Computed values

PBEsol predicts that YbMn2Sb2 [P-3m1] has an a of 4.347 Å, a lattice constant c of 7.256 Å, a crystal density of 7.363 g/cm^3 and an average nearest-neighbor distance ⟨dNN⟩ of 2.700 Å. Measurements on it find a = 4.526, c = 7.445 Å (X-ray diffraction). PBE predicts that PtNiSi2 [Pmc21, #26] has an a of 3.478 Å, a lattice parameter b of 5.855 Å, a lattice constant c of 5.407 Å, a crystal density of 9.350 g/cm^3, an average nearest-neighbor distance ⟨dNN⟩ of 2.338 Å and a shortest Pt–neighbor distance in the first coordination shell of 2.397 Å. PBE predicts that ScAlO3 [C2/m] (-2% uniaxial strain along [010]) has an a of 11.09 Å, a lattice parameter b of 2.962 Å, a lattice constant c of 6.641 Å, a crystal density of 3.781 g/cm^3, an average nearest-neighbor distance ⟨dNN⟩ of 1.920 Å and a shortest O–neighbor distance in the first coordination shell of 1.813 Å. In the lab, unstrained ScAlO3 (perovskite, Pnma) shows a density of 4.28 g/cm³. PBE predicts that HfMoN2 [P-6, #174] has an a of 5.269 Å, a lattice constant c of 5.852 Å, a crystal density of 10.71 g/cm^3 and an average nearest-neighbor distance ⟨dNN⟩ of 2.070 Å.